{"formula": "Ge7Si5", "sg": "No. 5", "xc": "DFT (r2SCAN)", "formation energy per atom [eV atom⁻¹]": 0.21}
{"formula": "Br6Cs2HfV", "sg": "No. 164", "xc": "DFT (r2SCAN)", "remark": "doubtful: it includes the strain energy of another functional's geometry", "formation energy per atom [eV atom⁻¹]": -1.63}
{"formula": "S3W", "sg": "No. 221", "xc": "DFT (PBEsol)", "formation energy per atom [eV atom⁻¹]": -0.04}
{"formula": "ReS2Te2Ti", "sg": "No. 187", "xc": "PET-OMat-S (machine-learned potential)", "remark": "doubtful: it includes the strain energy of another functional's geometry", "formation energy per atom [eV atom⁻¹]": -0.33}
{"formula": "Fe2Co7Ni", "sg": "P3m1", "case": "+4.5% biaxial strain in the (0001) plane", "xc": "DFT (PBE)", "lattice parameter along the a axis [angstrom]": 2.603, "c-axis length [angstrom]": 19.88, "mass density [g/cm^3]": 8.296, "average nearest-neighbor distance [angstrom]": 2.470, "shortest Ni nearest-neighbour distance [angstrom]": 2.484, "d_max from Ni to its first coordination shell [angstrom]": 2.603}
{"formula": "As2Ga2Mg", "sg": "No. 166", "xc": "DFT (PBE)", "average volume per atom [A^3/atom]": 22.0}
{"formula": "orthorhombic BaO3Ti", "case": "(010) in-plane biaxial strain of -3%", "xc": "DFT (PBE)", "average volume per atom [A^3/atom]": 12.9, "measured": "unstrained BaO3Ti (Amm2): volume 12.87 Å³/atom (diffraction)"}
{"formula": "columbite O2Ti", "xc": "DFT (PBEsol)", "average volume per atom [A^3/atom]": 10.1, "measured": "O2Ti (P42/mnm): volume 10.40 Å³/atom (diffraction)"}
{"formula": "WMoTe4", "sg": "P-6m2", "case": "+1.5% biaxial strain in the (0001) plane, other dimensions held", "xc": "rev-vdW-DF2", "remark": "without LO-TO splitting", "top zone-centre optical mode [1/cm]": 279}
{"formula": "TiSiC2", "sg": "P3m1", "case": "+1.2% biaxial strain in the (0001) plane", "xc": "DFT (PBE)", "lattice parameter along the a axis [angstrom]": 3.235, "c-axis length [angstrom]": 21.24, "mass density [g/cm^3]": 3.449, "average nearest-neighbor distance [angstrom]": 1.949, "shortest Si nearest-neighbour distance [angstrom]": 1.895, "d_max from Si to its first coordination shell [angstrom]": 1.963}
{"formula": "Ge3MoSi5W3", "sg": "No. 99", "case": "(001) in-plane biaxial strain of +2.4%", "xc": "DFT (PBEsol)", "lattice parameter along the a axis [angstrom]": 3.316, "c-axis length [angstrom]": 15.79, "mass density [g/cm^3]": 9.615, "average nearest-neighbor distance [angstrom]": 2.589, "shortest Si nearest-neighbour distance [angstrom]": 2.556, "d_max from Si to its first coordination shell [angstrom]": 2.720}
{"formula": "MgO2Zn", "sg": "No. 115", "case": "(001) in-plane biaxial strain of -2%", "xc": "DFT-LDA", "average volume per atom [A^3/atom]": 11.3}
{"formula": "CuMgZn", "sg": "No. 74", "case": "uniaxial [100] strain of +3.6%", "xc": "DFT (r2SCAN)", "calculated energy gap [eV]": 0.00}
{"formula": "C5Pb2Si3", "sg": "No. 160", "xc": "DFT (PBE)", "electron band mass [m_0]": 0.30}
{"formula": "SeSn", "case": "sheet, ε_biax = +4.5% in plane", "xc": "hybrid DFT (HSE06)", "remark": "doubtful: the k-points may have missed a band edge, or a crossing of bands", "calculated direct gap Eg,dir [eV]": 1.562}
{"formula": "Hg2AsCl", "sg": "P3m1", "case": "on the lattice of Cd2AsCl", "xc": "MACE-MPA-0 (machine-learned potential)", "lowest ω_opt(Γ) (< 0 if imaginary) [1/cm]": -29.72}
{"formula": "blue gold (AuIn2)", "xc": "DFT (PBEsol)", "mass density [g/cm^3]": 10.14, "average nearest-neighbor distance [angstrom]": 2.830, "lattice parameter along the a axis [angstrom]": 6.537, "mean distance d_avg of the 4 nearest atoms from the In site [angstrom]": 2.830, "measured": "density 10.3 g/cm³, a = 6.51 Å (CaF2 type)"}
{"formula": "CdI2-type Te2Ti", "case": "(0001) in-plane biaxial strain of -2.4%", "xc": "vdW-DF2", "lowest ω_opt(Γ) (< 0 if imaginary) [1/cm]": 87.93}
{"formula": "zinc-blende SiSn", "xc": "CHGNet 0.3.0 (machine-learned potential)", "average volume per atom [A^3/atom]": 27.8}
{"formula": "Fe6Ge2O9Pt", "sg": "No. 121", "xc": "DFT (r2SCAN)", "calculated band gap on the k-point mesh, which may exceed the true gap (0 if below 0.1 eV) [eV]": 0.00}
{"formula": "InO4ScZn", "sg": "No. 160", "case": "uniaxial [11-20] strain of -0.8%", "xc": "SevenNet-l3i5+D3(BJ) (machine-learned potential)", "lowest ω_opt(Γ) (< 0 if imaginary) [1/cm]": 76.87}
{"formula": "FeLi2O3", "sg": "No. 36", "case": "biaxially strained by +2% in the (100) plane, cell otherwise fixed", "xc": "PBEsol0", "calculated direct gap Eg,dir [eV]": 3.075, "maximum site-projected spin moment [Bohr magnetons]": 3.323}
{"formula": "GaInN3Y", "sg": "No. 12", "xc": "optB88-vdW", "remark": "doubtful: it includes the strain energy of another functional's geometry", "formation energy per atom [eV atom⁻¹]": -0.56}
{"formula": "Ge2SeTe", "sg": "No. 8", "xc": "DFT (r2SCAN)", "shortest Se nearest-neighbour distance [angstrom]": 2.609, "d_max from Se to its first coordination shell [angstrom]": 3.243}